Computed values

YCu4Ag (F-43m) by r²SCAN → phonon-limited resistivity at 300 K 28 μΩ cm
BaCa2SeO6 (R-3), (0001) biaxial strain, ε = -2% by PBE0 → lowest optical phonon at the zone centre (negative if imaginary) 95.79 cm⁻¹
Cs2NaTlF6 (Fm-3m) by SevenNet-0 (machine-learned potential) (remark: without LO-TO splitting) → highest zone-center phonon 421 cm⁻¹
Cd2PbSTe2 (P3m1), on the lattice of Cd2HgSTe2 by HSE06 → computed smallest direct gap 1.650 eV
ScBi2SbS6 (P1) by r2SCAN+SOC (remark: doubtful: it includes the strain energy of another functional's geometry) → energy of mixing from ScBi3S6 and ScSb3S6 in the R-3 structure 0.936 meV/atom
Cu2SiTeS2 (Cc) by r²SCAN → highest zone-centre vibration of the computed cell 484.7 cm⁻¹, energy of mixing from Cu2SiS3 and Cu2SiTe3 in the Imm2 structure 71.35 meV/atom
ramsdellite TiO2, under 5 GPa by PBEsol → volume 11 Å³ per atom; vs measured: TiO2 (Pnma) at ambient pressure: volume 11.43 Å³/atom (diffraction)
CdSrBiAsO6 (R3) by SCAN (remark: doubtful: it includes the strain energy of another functional's geometry) → formation energy -1.7 eV per atom
Rb2HfCl4Br2 (I4/m) by r²SCAN → lowest optical phonon at the zone centre (negative if imaginary) 31.12 cm⁻¹
Sc4HfAg (P4/mmm) by PBEsol → computed band gap 0.0 eV
TiAgF6 (P-1) by r²SCAN → longest distance from Ti to its first shell of neighbours 1.901 Å
AlZrCN (R3m) by r2SCAN+rVV10 (remark: doubtful: the gap is so narrow that the bands may be crossed or inverted) → computed band gap 0.0 eV
BaSrInRh3O8 (R3m) by r²SCAN (remark: doubtful: the cell and its end members may not have kept one structure) → energy of mixing from Sr2InRh3O8 and Ba2InRh3O8 in the R3m structure 10.62 meV/atom
Sc6Sn2N (Fm-3m) by mBEEF → formation energy -0.9 eV per atom
NaBrCl2 (R-3m) by vdW-DF-cx (remark: without LO-TO splitting) → highest zone-center phonon 266 cm⁻¹
zinc-blende SiGe by TPSSh → computed band gap 1.1 eV; vs measured: Si0.5Ge0.5 (alloy, amorphous): optical gap 1.45 eV (film, hydrogenated a-Si,Ge:H, about 50 at.% Ge, glow discharge, Tauc plot)